Simulation summary

Crystal & Symmetry & Case & Method & ΔHf [eV atom⁻¹] & experiment \\
\hline
Sr4Cd3Se7 & R3 & - & r²SCAN+rVV10 & -1.59 & - \\
AlB2-type HfB2 & No. 191 & - & r²SCAN+rVV10 & -1.09 & formation enthalpy = -80 kcal/mol (298 K) \\
As4O6 & No. 217 & - & r²SCAN+rVV10 & -1.21 & As2O3 (P21/c): formation enthalpy = -654.7 kJ/mol, or -1.357 eV/atom (298.15 K, critical compilation of thermochemical measurements) \\
Ti5Tc2Zn & No. 123 & - & r2SCAN & -0.36 & - \\
Y2CuO5 & I4/m & no spin & r²SCAN+rVV10 & -2.51 & - \\
TaNbB4 & Cmcm & - & r2SCAN & -0.72 & - \\
Pt2Al & Pnma & - & r²SCAN+rVV10 & -0.89 & Pt2Al (Pmma): formation enthalpy = -264 kJ/mol (quoted from the de Boer 1988 and Pretorius 1991 compilations) \\
RbLiSiO3 & No. 9 & - & r2SCAN & -2.59 & - \\